PBEsol gives the (112̄0) surface of MgPbSSe (space group P6̄m2, no. 187) (6.0 Å thin film) a surface energy per unit area of 0.6 J m⁻². HSE06 predicts that a substitutional scandium impurity at the iridium site (Sc(Ir)) in IrGe₄ (iridium germanide) (space group P3₁21, no. 152) (site fraction 1/6) (remark: doubtful: it includes the strain energy of another functional's geometry) has an energy of substitution of 2.4 eV. HSE12 gives the (110) surface of PbS₂ (lead sulfide) (space group Pa3̄, no. 205) (9.7 Å thin film) a VBM depth below vacuum of 5.1 eV. r2SCAN predicts that the (100) surface of ordered Mg₀.₆Zn₀.₄ (space group Immm, no. 71) (4.4 Å thin film) has a mean nearest-neighbor separation of 2.744 Å, a vertical distance between the film's topmost and bottommost nuclei of 2.442 Å and a minimum nearest-neighbour distance of 2.664 Å. PBEsol predicts that Ba₂HgSbBi (space group Cmc2₁, no. 36) has a calculated bandgap energy of 0.0 eV. PBEsol gives the (001) surface of VGa₂Al₈ intermetallic (space group P1̄, no. 2) (6.9 Å thin film) a surface energy per unit area of 1.1 J m⁻². HSE06 predicts that a substitutional platinum impurity at the rhodium site (Pt(Rh)) in C15 LuRh₂ (space group Fd3̄m, no. 227) (site fraction 1/16) (remark: doubtful: it includes the strain energy of another functional's geometry) has an energy of substitution of -0.5 eV. optB88-vdW predicts that RhPd₃Te₆ (rhodium palladium telluride) (space group R3, no. 146) (remark: doubtful) has a density of states within about 0.4 eV of the Fermi energy of 0.488 states/eV per atom. r2SCAN predicts that HfTa₅C₆ (hafnium tantalum carbide) (space group P4/mmm, no. 123) has a cell parameter a of 3.176 Å and a c of 13.44 Å. PBEsol predicts that a substitutional niobium impurity at the titanium site (Nb(Ti)) (site 3 of 3) in layered Li₂Ti₃O₇ (site fraction 1/12) (remark: doubtful) has a net μ_spin per cell of 0.331 μ_B and a largest single-site spin moment (m_max) of 0.054 μ_B. SCAN+rVV10 predicts that the (010) surface of Ag₂TlAsS₄ (space group I222, no. 23) (13.6 Å thin film) (remark: doubtful: the cells may differ in a second way, such as a distortion that only some of them made, so their differences needn't come from the stated change) has a VBM depth below vacuum of 5.5 eV. HSE06+D3(BJ) gives a two-dimensional (2D) nanosheet of ordered W₀.₄Mo₀.₆Se₂ (space group Cm, no. 8) (1L nanosheet) a calculated bandgap energy of 1.9 eV. In experiments on bulk W0.4Mo0.6Se2 (alloy, P63/mmc), the smallest direct gap is 1.55 eV (single crystal, 300 K, A exciton transition energy, exciton binding not added, piezoreflectance). r2SCAN+D3(BJ) predicts that a sheet of Hf3Ta2Se10 (space group C2/m) (1 layer) has a mean nearest-neighbor separation of 2.625 Å, a thickness between the outermost atoms of 3.311 Å, a cell parameter a of 3.645 Å and a unit cell dimension b of 31.61 Å. r2SCAN gives a neutral arsenic-on-gallium antisite defect (As(Ga)) (next to 2 As and 2 P) in Ga₃PAs₂ (space group C222₁, no. 20) (24-atom supercell, referenced to the pure elements) a formation energy of 2.6 eV. HISS predicts that the (101) surface of Y₅NiAu₄ intermetallic (space group P4/mmm, no. 123) (3.4 Å thin film) has a density of states within about 0.2 eV of the Fermi energy of 0.995 states/eV per atom. MACE-MPA-0+D3(BJ) (machine-learned potential) predicts that a neutral nitrogen-site vacancy (V(N)) (site 6 of 6) in GaAl₃N₃P (space group Cm, no. 8) (32-atom supercell, referenced to the pure elements) has a formation energy of 4.9 eV. PBEsol predicts that a substitutional lutetium impurity at the bismuth site (Lu(Bi)) in Bi₂Si₃O₉ (space group P6₃/m, no. 176) (site fraction 1/4) has a calculated width of the largest electronic gap close to EF of 3.580 eV and a calculated energy gap between occupied and unoccupied states of 3.580 eV. r2SCAN predicts that a neutral nitrogen-site vacancy (V(N)) (site 5 of 5) in Ga₃Al₃N₅P (space group Pm, no. 6) (24-atom supercell, referenced to the pure elements) has a formation energy of 4.3 eV. PET-OMat-S (machine-learned potential) gives Hg4STe3 (space group P-4m2) a modulus of rigidity (Hill average) of 13.14 GPa, a Hill-averaged Young's modulus of 35.05 GPa, an elastic tensor component C11 of 59.48 GPa, an elastic tensor component C12 of 17.34 GPa, an elastic tensor component C13 of 30.50 GPa and an elastic tensor component C33 of 42.30 GPa. r2SCAN gives Na₅InO₄ (sodium indium oxide) (space group Pmmn, no. 59) a ΔEf of -1.6 eV/atom. r2SCAN gives the (001) surface of TaNi₆Cu₅ intermetallic (space group P2/m, no. 10) (6.1 Å thin film) (remark: doubtful) a density of states within about 0.2 eV of the Fermi energy of 0.595 states/eV per atom. optB88-vdW gives a neutral tantalum-on-palladium antisite defect (Ta(Pd)) (site 4 of 4) in Y₂TaPd₉ intermetallic (space group P4/mmm, no. 123) (24-atom supercell, referenced to the pure elements) (remark: doubtful: it includes the strain energy of another functional's geometry) a formation energy of 2.3 eV. HSE06 gives LaYSc2O6 (space group Pmn21) a cell parameter a of 7.994 Å, a unit cell dimension b of 5.754 Å and a c of 5.541 Å. PBEsol predicts that Fe5Co6Ga (space group Immm) has a ΔEf of -0.1 eV/atom. SevenNet-0 (machine-learned potential) predicts that Ca₃PbGe₂O₈ (space group C2, no. 5) has an average volume per atom of 15 Å³/atom. LDA gives the (11-20) surface of NaLiBe2As2 (space group P-3m1) (7.6 Å film) (remark: doubtful: it includes the strain energy of another functional's geometry) a surface energy per unit area of 0.7 J m⁻². GW (G0W0 from HSE06) predicts that a substitutional selenium impurity at the tin site (Se(Sn)) in SnS₂ (tin sulfide) (space group I4₁/amd, no. 141) (site fraction 1/8) has a calculated width of the largest electronic gap close to EF of 1.894 eV and a calculated energy gap between occupied and unoccupied states of 1.894 eV. Experiment gives undoped SnS2 (P-3m1) a band gap of 2.34 eV (indirect absorption edge at 5-300 K). r2SCAN gives MgTi4S8 (space group R-3m) a density of states within about 0.4 eV of the Fermi energy of 0.497 states/eV per atom. HSE06 gives a neutral Mo vacancy (next to 6 Te) in WMoS2SeTe (space group P3m1) (36-atom cell) a calculated energy gap between occupied and unoccupied states of 0.000 eV. r2SCAN gives the (001) surface of AmP (americium phosphide) (space group Fm3̄m, no. 225) (14.0 Å thin film) a density of states within about 0.2 eV of the Fermi energy of 1.483 states/eV per atom, a spin polarization near the Fermi level of 99.70 % and a largest single-site spin moment (m_max) of 6.267 μ_B. HSE06 gives Mn₃Ge (manganese germanide) (space group Pm3̄m, no. 221) a density of states within about 0.4 eV of the Fermi energy of 0.410 states/eV per atom, a spin polarization near the Fermi level of -43.11 % and a largest single-site spin moment (m_max) of 3.283 μ_B. When Mn3Ge (hexagonal, P63/mmc) is measured, the ordered moment is 2 μB (for Mn, neutron diffraction). PBEsol gives MnFe₁₁Ir₄ intermetallic (space group Pm3̄m, no. 221) a ΔEf of 0.0 eV/atom.